First-principles data

Compound & Symmetry & Case & Theory & Remark & Result & experiment \\
\hline
Ag$_2$Al$_2$SSe$_3$ & No. 5 & - & r2SCAN meta-GGA & - & cell parameter a 12.23 angstrom; unit-cell edge length b 5.989 angstrom; unit-cell parameter c 5.880 angstrom; mass density 4.723 g cm⁻³; average nearest-neighbour interatomic distance 2.384 angstrom; conventional unit-cell parameter β 118.4 ° & - \\
SrZrN$_2$ & No. 166 & (0001) plane strained biaxially by +1.2% & HSE06 hybrid DFT & - & cell parameter a 3.403 angstrom; unit-cell parameter c 17.63 angstrom; mass density 5.826 g cm⁻³; average nearest-neighbour interatomic distance 2.376 angstrom; shortest Sr nearest-neighbour distance 2.644 angstrom; distance from Sr to its farthest first-shell neighbor 2.644 angstrom & unstrained SrZrN2 (R-3m): a = 3.373, c = 17.676 Å (powder X-ray diffraction) \\
orthorhombic LaTaO$_4$ & - & uniaxial strain ∥ [010]: +2% & r2SCAN meta-GGA & - & cell parameter a 3.948 angstrom; unit-cell edge length b 15.01 angstrom; unit-cell parameter c 5.613 angstrom; mass density 7.666 g cm⁻³; average nearest-neighbour interatomic distance 2.029 angstrom; shortest La nearest-neighbour distance 2.397 angstrom & LaTaO4 (Cmc21): a = 3.948, b = 14.688, c = 5.679 Å (diffraction, on the paper's own axes) \\
Rh$_4$As$_4$Se$_3$S & No. 8 & - & r2SCAN meta-GGA & - & cell parameter a 9.724 angstrom; unit-cell edge length b 7.453 angstrom; unit-cell parameter c 7.645 angstrom; mass density 7.565 g cm⁻³; average nearest-neighbour interatomic distance 2.420 angstrom; conventional unit-cell parameter β 129.0 ° & - \\
TiAuZn$_2$ & No. 225 & - & r2SCAN meta-GGA & - & cell parameter a 6.226 angstrom; mass density 10.34 g cm⁻³; average nearest-neighbour interatomic distance 2.696 angstrom & - \\
half-Heusler NbRhSn & - & - & r2SCAN meta-GGA & - & cell parameter a 6.169 angstrom; mass density 8.899 g cm⁻³; average nearest-neighbour interatomic distance 2.671 angstrom & a = 6.132 Å (diffraction), density = 9.06 g/cm³ (AgAsMg type, powder, X-ray density) \\
Ca4PCl5 & C2/m & +1% uniaxial strain along [100] & r2SCAN meta-GGA & - & cell parameter a 17.67 angstrom; unit-cell edge length b 4.097 angstrom; unit-cell parameter c 7.980 angstrom; mass density 2.211 g cm⁻³; average nearest-neighbour interatomic distance 2.792 angstrom; shortest Ca nearest-neighbour distance 2.728 angstrom & - \\
GaCl$_3$ & No. 2 & at p = 1.5 GPa & r2SCAN+D3(BJ) & doubtful & cell parameter a 6.784 angstrom; average nearest-neighbour interatomic distance 2.147 angstrom; shortest Ga nearest-neighbour distance 2.102 angstrom; distance from Ga to its farthest first-shell neighbor 2.342 angstrom & - \\
Gd2S3-type Y$_2$O$_3$ & No. 62 & - & r2SCAN meta-GGA & - & cell parameter a 5.975 angstrom; unit-cell edge length b 3.315 angstrom; unit-cell parameter c 12.93 angstrom; mass density 5.859 g cm⁻³; average nearest-neighbour interatomic distance 2.265 angstrom & Y2O3 (cubic, Ia-3): density = 5 g/cm³ (theoretical density, X-ray and pycnometer) \\
Ce$_3$YO & No. 221 & at p = 0.5 GPa & DFT (PBEsol) & - & cell parameter a 4.848 angstrom; mass density 7.654 g cm⁻³; average nearest-neighbour interatomic distance 2.625 angstrom; mean distance between the cerium site and the 2 closest atoms 2.424 angstrom & - \\
Sb$_2$Se$_2$Te & No. 166 & at p = 1.5 GPa & r2SCAN+D3(BJ) & - & cell parameter a 4.081 angstrom; unit-cell parameter c 28.77 angstrom; mass density 6.351 g cm⁻³; average nearest-neighbour interatomic distance 2.859 angstrom; shortest Te nearest-neighbour distance 3.117 angstrom; distance from Te to its farthest first-shell neighbor 3.117 angstrom & Sb2Se2Te (tetradymite type, R-3m) at ambient pressure: a = 4.105 Å \\
Al$_3$BN$_2$P$_2$ & No. 115 & - & r2SCAN meta-GGA & - & cell parameter a 3.322 angstrom; unit-cell parameter c 9.335 angstrom; mass density 2.929 g cm⁻³; average nearest-neighbour interatomic distance 1.958 angstrom & - \\
In$_2$Ga$_2$PSb$_3$ & No. 8 & - & r2SCAN meta-GGA & - & cell parameter a 14.47 angstrom; unit-cell edge length b 4.370 angstrom; unit-cell parameter c 7.572 angstrom; mass density 5.389 g cm⁻³; average nearest-neighbour interatomic distance 2.564 angstrom; conventional unit-cell parameter β 100.1 ° & - \\
Ti$_4$NbMo$_3$C$_4$ & No. 160 & - & r2SCAN meta-GGA & - & cell parameter a 5.990 angstrom; unit-cell parameter c 14.95 angstrom; mass density 6.654 g cm⁻³; average nearest-neighbour interatomic distance 2.105 angstrom & - \\
TaWCN & No. 187 & - & r2SCAN meta-GGA & - & cell parameter a 2.932 angstrom; unit-cell parameter c 11.48 angstrom; mass density 15.19 g cm⁻³; average nearest-neighbour interatomic distance 2.189 angstrom & - \\
K2SCl4Br2 & I4/m & - & r2SCAN meta-GGA & - & cell parameter a 6.996 angstrom; unit-cell parameter c 10.16 angstrom; mass density 2.752 g cm⁻³; average nearest-neighbour interatomic distance 2.592 angstrom; mean nearest-neighbor distance d$_{NN}$(Br) 2.502 angstrom & - \\
Ni$_3$InAl$_2$ & No. 123 & - & r2SCAN meta-GGA & - & cell parameter a 2.926 angstrom; unit-cell parameter c 9.014 angstrom; mass density 7.421 g cm⁻³; average nearest-neighbour interatomic distance 2.507 angstrom & - \\
Ta$_4$NiIr$_7$ & No. 12 & (001) plane strained biaxially by +2% & r2SCAN meta-GGA & - & cell parameter a 8.027 angstrom; unit-cell edge length b 7.762 angstrom; unit-cell parameter c 6.218 angstrom; mass density 19.27 g cm⁻³; average nearest-neighbour interatomic distance 2.699 angstrom; shortest Ni nearest-neighbour distance 2.697 angstrom & - \\
RuAl$_2$ & No. 139 & uniaxial strain ∥ [001]: +1.5% & r2SCAN meta-GGA & - & cell parameter a 3.110 angstrom; unit-cell parameter c 8.568 angstrom; mass density 6.213 g cm⁻³; average nearest-neighbour interatomic distance 2.582 angstrom; shortest Al nearest-neighbour distance 2.582 angstrom; distance from Al to its farthest first-shell neighbor 3.110 angstrom & unstrained RuAl2 (Fddd): density = 6.206 g/cm³ (X-ray) \\
SrCaMgAsSb & No. 36 & - & r2SCAN meta-GGA & - & cell parameter a 4.500 angstrom; unit-cell edge length b 17.17 angstrom; unit-cell parameter c 7.684 angstrom; mass density 3.902 g cm⁻³; average nearest-neighbour interatomic distance 2.864 angstrom & - \\
Ba$_2$CoAgC & No. 123 & - & r2SCAN meta-GGA & - & cell parameter a 5.862 angstrom; unit-cell parameter c 3.631 angstrom; mass density 6.035 g cm⁻³; average nearest-neighbour interatomic distance 2.588 angstrom; average distance from C to its 2 nearest neighbors 1.816 angstrom & - \\
LaBiRuAlO$_6$ & No. 146 & - & r2SCAN meta-GGA & - & cell parameter a 5.589 angstrom; unit-cell parameter c 12.97 angstrom; mass density 8.122 g cm⁻³; average nearest-neighbour interatomic distance 2.018 angstrom & - \\
CaRh2GaSi & I4mm & - & r2SCAN meta-GGA & - & cell parameter a 4.149 angstrom; unit-cell parameter c 10.09 angstrom; mass density 6.574 g cm⁻³; average nearest-neighbour interatomic distance 2.538 angstrom & - \\
BaCa$_2$Br$_6$ & No. 162 & uniaxial strain ∥ [0001]: -1.2% & HSE06 hybrid DFT & - & cell parameter a 7.502 angstrom; unit-cell parameter c 6.886 angstrom; mass density 3.448 g cm⁻³; average nearest-neighbour interatomic distance 2.943 angstrom; shortest Br nearest-neighbour distance 2.905 angstrom; distance from Br to its farthest first-shell neighbor 3.248 angstrom & - \\
TiPtS$_3$Se & No. 156 & - & r2SCAN+D3(BJ) & - & cell parameter a 3.523 angstrom; unit-cell parameter c 11.10 angstrom; mass density 5.822 g cm⁻³; average nearest-neighbour interatomic distance 2.430 angstrom; shortest Pt nearest-neighbour distance 2.391 angstrom; distance from Pt to its farthest first-shell neighbor 2.467 angstrom & - \\
MgZr$_2$In & No. 65 & - & r2SCAN meta-GGA & doubtful: the k-mesh, or the interpolation on it, may be too coarse & cell parameter a 6.237 angstrom; unit-cell edge length b 6.285 angstrom; average nearest-neighbour interatomic distance 3.119 angstrom & - \\
Ti$_3$ZnIn$_2$ & No. 123 & - & r2SCAN meta-GGA & - & cell parameter a 2.948 angstrom; unit-cell parameter c 12.22 angstrom; mass density 6.860 g cm⁻³; average nearest-neighbour interatomic distance 2.846 angstrom; average distance from Ti to its 12 nearest neighbors 2.927 angstrom & - \\
WZ InP & - & (11-20) plane strained biaxially by -2.4% & r2SCAN meta-GGA & - & cell parameter a 4.114 angstrom; unit-cell parameter c 6.679 angstrom; mass density 4.843 g cm⁻³; average nearest-neighbour interatomic distance 2.524 angstrom; shortest P nearest-neighbour distance 2.524 angstrom; distance from P to its farthest first-shell neighbor 2.541 angstrom & InP (P63mc): a = 4.142, c = 6.801 Å (nanostructure, X-ray diffraction); unstrained InP (cubic, F-43m): density = 4.79 g/cm³ \\
RbLiSe & No. 129 & - & HSE06 hybrid DFT & - & cell parameter a 4.607 angstrom; unit-cell parameter c 7.524 angstrom; mass density 3.564 g cm⁻³; average nearest-neighbour interatomic distance 2.922 angstrom; average distance from Se to its 4 nearest neighbors 2.670 angstrom & - \\
TlCdFBr2 & P21/m & -0.5% biaxial strain in the (001) plane & r2SCAN+rVV10 & - & cell parameter a 7.903 angstrom; unit-cell edge length b 4.021 angstrom; unit-cell parameter c 8.849 angstrom; mass density 6.176 g cm⁻³; average nearest-neighbour interatomic distance 2.503 angstrom; shortest Br nearest-neighbour distance 2.715 angstrom & - \\
BeS & P-3m1 & -1% biaxial strain in the (0001) plane & HSE06+D3 & - & cell parameter a 3.409 angstrom; unit-cell parameter c 6.161 angstrom; mass density 2.200 g cm⁻³; average nearest-neighbour interatomic distance 2.061 angstrom; shortest Be nearest-neighbour distance 2.061 angstrom; distance from Be to its farthest first-shell neighbor 2.184 angstrom & unstrained BeS (cubic, F-43m): density = 2.36 g/cm³ (298 K) \\
GaAl3N4 & Amm2 & - & r2SCAN meta-GGA & - & cell parameter a 3.113 angstrom; unit-cell edge length b 6.227 angstrom; unit-cell parameter c 8.797 angstrom; mass density 4.025 g cm⁻³; average nearest-neighbour interatomic distance 1.894 angstrom; shortest Ga nearest-neighbour distance 1.937 angstrom & - \\